First-principles data

Q: What does HSE12 give for Ti2ZrRuN4 (P-6m2) (at 6 gigapascals)?
A: The volume is 10.1 Å³ per atom.

Task: estimate the LDA result for Sc4GeTe3 (Pm-3m) (ε_biax = +2% in the (001) plane).
Answer: volume 23.5 Å³ per atom

Q: What does r2SCAN give for MgTiN2 (R-3m)?
A: The volume is 9.8 Å³ per atom.

Task: estimate the r2SCAN+D3(BJ) result for SnWS3Se (C2/m).
Answer: volume 21.6 Å³ per atom

Q: What does HSE06 give for NaCN (Cc) (at 0.5 gigapascals)?
A: The volume is 16.3 Å³ per atom.

Task: estimate the GFN1-xTB (tight binding) result for NiAg6 (I4/mmm).
Answer: volume 17.8 Å³ per atom

Q: What does HISS give for Ti4MoGeSi2 (Imm2) (ε_biax = +1.2% in the (001) plane)?
A: The volume is 15.0 Å³ per atom.

Task: estimate the PBEsol result for Pd6Se (R-3m) (uniaxially strained by -2% along [1-100]).
Answer: volume 14.9 Å³ per atom

Q: What does EAM (force field) give for TaMoCo (I4mm) (remark: doubtful: it relaxed to a cell whose proportions differ from the given one's by over 8%)?
A: The volume is 15.0 Å³ per atom.

Task: estimate the PBEsol result for Ca7Bi3O2 (I4/mmm).
Answer: volume 24.6 Å³ per atom

Task: estimate the PET-OMat-S (machine-learned potential) result for LaCuAg3Si2 (Amm2) (ε_biax = -1.5% in the (001) plane).
Answer: volume 18.2 Å³ per atom

Q: What does r2SCAN+D4 give for C10H24P2O4 (C2/m) (at 2 gigapascals)?
A: The volume is 8.2 Å³ per atom.

Task: estimate the PBEsol result for AgAlSe2 (P-4m2) (ε_biax = -1.5% in the (001) plane).
Answer: volume 23.8 Å³ per atom
Experimentally, unstrained AgAlSe2 (I-42d) has a volume of 23.83 Å³/atom (diffraction).

Task: estimate the BEEF-vdW result for PbHgS2 (P4/mmm).
Answer: volume 25.2 Å³ per atom

Q: What does PBEsol give for Cd4Cu2S5O (C2/m) (at 5 gigapascals)?
A: The volume is 16.7 Å³ per atom.

Task: estimate the EAM (force field) result for MoCoPt2 (P4/mmm).
Answer: volume 14.2 Å³ per atom